[r2SCAN+D3(BJ)] W2SSe3 (space group C2/m): hole conductivity effective mass (directional harmonic mean) = 0.793 m_0
[GGA-PBE] Al4 Pd1 Zn1 (space group I422, No. 97): lowest ω_opt(Γ) (< 0 if imaginary) = 98.18 cm-1
[GGA-PBE] In2 Sr1, thin film exposing the (10-10) face, around 9 Å in thickness: work function Φ = 3.93 eV
[rev-vdW-DF2] 3R-WS2 (space group R3m), sheet, 3 layers: ⟨d_NN⟩ = 2.417 Å, separation of the outermost nuclei along the surface normal = 15.58 Å, mean interlayer distance = 6.211 Å
[PET-OMAD-S (machine-learned potential)] orthorhombic ruthenium diboride: volume per atom = 8.8 Å^3/atom [observed: volume = 8.97 Å³/atom (diffraction)]
[GGA-PBEsol] Cu3 Ni2(100) surface (space group C2/m, No. 12), 7.2 Å slab: density of states within about 0.2 eV of the Fermi energy = 1.267 states/eV per atom
[GGA-PBEsol] Pb3SSe2 (space group Immm), (100) surface, 6.4 Å film: E_surf = 0.62 J/m2
[revPBE] CoAgCu2Al6 (space group P3m1), neutral Al vacancy (next to 1 Ag, 6 Al, 1 Co and 3 Cu), 30-atom cell: density of states within about 0.4 eV of the Fermi energy = 0.265 states/eV per atom
[PBE+D3(BJ)] delta-gallium selenide: a-axis lattice constant = 3.779 Å, unit-cell parameter c = 31.86 Å [observed: a = 3.755, c = 31.99 Å (δ, single crystal, X-ray diffraction)]
[RPBE+D3] calcium fluoride (space group Fm-3m, No. 225), substitutional Cl on the F site (Cl_{F}), 1/32 substitution: calculated widest gap in the density of states around E_F = 6.874 eV, calculated energy gap between occupied and unoccupied states = 6.874 eV [observed: undoped CaF2 (fluorite, Fm-3m): band gap = 12.0 eV]
[GGA-PBEsol] lonsdaleite (C) (space group P63/mmc), neutral H interstitial, 72-atom cell: net magnetic moment of the simulation cell (spin only) = 1 μB, largest atomic spin magnetic moment = 0.132 μB
[DFT-LDA] Ca2 I1 N1(11-20) surface (space group R-3m, No. 166), 3.8 Å slab: ionization potential = 3.54 eV